Computed values

PBEsol gives zinc-blende AlAs [F-43m] a unit-cell parameter a of 5.685 Å, a ρ of 3.684 g/cc, a nearest-neighbor distance averaged over all atoms of 2.462 Å and a mean interatomic distance between aluminum and its 4 nearest neighbouring atoms of 2.462 Å. In the lab, it shows a = 5.66 Å (cubic, single crystal, 300 K) and a density of 3.73 g/cm³ (300 K).

PBEsol gives α-MoB2 a unit-cell parameter a of 3.019 Å, a length of lattice vector c of 3.282 Å, a ρ of 7.535 g/cc, a nearest-neighbor distance averaged over all atoms of 1.960 Å and a mean interatomic distance between molybdenum and its 12 nearest neighbouring atoms of 2.394 Å. In the lab, MoB2 (P6/mmm) shows a = 3, c = 3.1 Å (hexagonal) and a density of 7.78 g/cm³ (AlB2 type, X-ray density).

PBEsol predicts that WC-type NbN [P-6m2] (-1% biaxial strain in the (11-20) plane) has a unit-cell parameter a of 2.918 Å, a length of lattice vector c of 2.828 Å, a ρ of 8.449 g/cc, a nearest-neighbor distance averaged over all atoms of 2.198 Å, a shortest N–neighbor distance in the first coordination shell of 2.198 Å and a first-shell N bond distance (max.) of 2.208 Å. In experiments on unstrained NbN (WC type, P-6m2), a = 2.95, c = 2.772 Å (N-deficient, NbN0.80-NbN0.90). In experiments on unstrained NbN (cubic, Fm-3m), the density is 8.36 g/cm³.

r²SCAN predicts that cubic Ag2O [Pn-3m] (at 3 GPa) has a unit-cell parameter a of 4.702 Å, a ρ of 7.405 g/cc, a nearest-neighbor distance averaged over all atoms of 2.036 Å, a shortest Ag–neighbor distance in the first coordination shell of 2.036 Å, a first-shell Ag bond distance (max.) of 2.036 Å and a relative change in volume ΔV/V_0 of -3.251 %. In the lab, Ag2O (Pn-3m) at ambient pressure shows a = 4.745 Å (15 K, X-ray powder diffraction). In the lab, Ag2O (cubic, Pn-3m) at ambient pressure shows a density of 7.22 g/cm³ (298 K).

PBEsol gives wurtzite GeC a unit-cell parameter a of 3.228 Å, a length of lattice vector c of 5.311 Å, a ρ of 5.863 g/cc, a nearest-neighbor distance averaged over all atoms of 1.979 Å, a shortest C–neighbor distance in the first coordination shell of 1.979 Å and a first-shell C bond distance (max.) of 1.990 Å.

r²SCAN predicts that NaNCO [R3m] (at 8 GPa) has a unit-cell parameter a of 3.261 Å, a length of lattice vector c of 15.01 Å, a ρ of 2.342 g/cc, a nearest-neighbor distance averaged over all atoms of 1.464 Å, a shortest N–neighbor distance in the first coordination shell of 1.177 Å and a first-shell N bond distance (max.) of 1.177 Å. Experiment gives NaNCO (F5_1 type, R3m) at ambient pressure a density of 1.937 g/cm³. Experiment gives NaNCO (R3m) at ambient pressure a = 3.576, c = 15.1 Å.

PBEsol predicts that Zn2STe [R3m] (-1% uniaxial strain along [0001]) has a unit-cell parameter a of 4.055 Å, a length of lattice vector c of 19.65 Å, a ρ of 5.169 g/cc, a nearest-neighbor distance averaged over all atoms of 2.393 Å, a shortest Zn–neighbor distance in the first coordination shell of 2.298 Å and a first-shell Zn bond distance (max.) of 2.612 Å.

PBEsol gives tetragonal PbTiO3 [P4mm] (-2% biaxial strain in the (001) plane) a unit-cell parameter a of 3.785 Å, a ρ of 7.717 g/cc, a nearest-neighbor distance averaged over all atoms of 1.976 Å, a first-shell Pb bond distance (max.) of 2.773 Å and an out-of-plane strain ε_⊥ for the (001) orientation of 6.956 %. Measurements on unstrained PbTiO3 (P4mm) find a density of 7.9 g/cm³ (single crystal). Measurements on unstrained PbTiO3 (tetragonal perovskite, P4mm) find a = 3.89, c = 4.13 Å (300 K, diffraction).

PBEsol gives CaO a unit-cell parameter a of 4.776 Å, a ρ of 3.419 g/cc, a nearest-neighbor distance averaged over all atoms of 2.388 Å, a shortest O–neighbor distance in the first coordination shell of 2.388 Å and a first-shell O bond distance (max.) of 2.388 Å. In the lab, it shows a = 4.807 Å (lime, rock-salt) and a density of 3.4 g/cm³ (lime, cubic).

PBEsol predicts that delafossite AgInO2 [R-3m] (+1.2% biaxial strain in the (0001) plane) has a unit-cell parameter a of 3.325 Å, a length of lattice vector c of 18.69 Å, a ρ of 7.091 g/cc, a nearest-neighbor distance averaged over all atoms of 2.091 Å, a shortest Ag–neighbor distance in the first coordination shell of 2.058 Å and a first-shell Ag bond distance (max.) of 2.058 Å. As measured, unstrained AgInO2 (3-layer polytype, R-3m) has a = 3.276, c = 18.875 Å (powder X-ray diffraction).

PBEsol predicts that BeSO4 [I-4] (-1.2% biaxial strain in the (001) plane) has a unit-cell parameter a of 4.473 Å, a length of lattice vector c of 6.977 Å, a ρ of 2.499 g/cc, a nearest-neighbor distance averaged over all atoms of 1.505 Å, a shortest O–neighbor distance in the first coordination shell of 1.481 Å and a first-shell O bond distance (max.) of 1.622 Å. As measured, unstrained BeSO4 (tetragonal, I-4) has a = 4.493, c = 6.894 Å. As measured, unstrained BeSO4 (α, tetragonal, I-4) has a density of 2.44 g/cm³.

PBEsol predicts that TaNi2Ga [Fm-3m] has a unit-cell parameter a of 5.906 Å, a ρ of 11.87 g/cc and a nearest-neighbor distance averaged over all atoms of 2.558 Å. Experiment gives it a = 5.933 Å (Cu2MnAl type).